With PBE, we obtain for monoclinic Cd4HfSnO8 (P2/m, #10) (at 2.5 GPa) a calculated energy band gap of 0.93 eV.
With PBE, we obtain for Sc2InGaO6 (P-3m1) (-1.5% uniaxial strain along [11-20]) a mean atomic volume of 12.6 Å³ per atom.
Calculations on a freestanding sheet of TiPtS3Se (on the lattice of SnPtS3Se) with r2SCAN (remark: doubtful) yield an electron affinity of 5.55 eV.
With LDA, we obtain for orthorhombic TiSi2O6 (C222, #21) (+1.5% shear strain between [001] and [100]) a calculated direct band gap of 4.285 eV.
Calculations on novgorodovaite (CaCH2O3Cl) (-1% biaxial strain in the (001) plane) with PET-MAD-S 1.6 (machine-learned potential) yield a mean atomic volume of 11.7 Å³ per atom. As measured, unstrained CaCH2O3Cl (C2/m) has a volume of 11.88 Å³/atom (diffraction).
With PBE, we obtain for FeSi-type CoSi (+0.5% biaxial strain in the (001) plane) a lowest zone-centre optic mode frequency (negative when imaginary) of 183.7 cm-1.
With PET-OMat-S (machine-learned potential), we obtain for hexagonal ScNbInC (P-6m2, #187) an elastic modulus C44 of 57.34 GPa.
With r2SCAN, we obtain for orthorhombic HfWTi2O8 (Imm2, #44) (-2.4% uniaxial strain along [010], other dimensions held) a calculated energy band gap of 0.00 eV.
Calculations on pyrite-type RhSe2 with PBE yield a lowest zone-centre optic mode frequency (negative when imaginary) of 69.10 cm-1.
Calculations on KFeHf2O6 (Amm2) with TPSS yield a largest atomic spin magnetic moment of 3.925 Bohr magnetons.
With PBEsol, we obtain for a sheet of WTe2 a WF of 4.41 eV.
Calculations on a sheet of MoW3S2Se6 (+1% biaxial strain in its plane) with PBEsol (remark: doubtful) yield an electron affinity of 3.98 eV.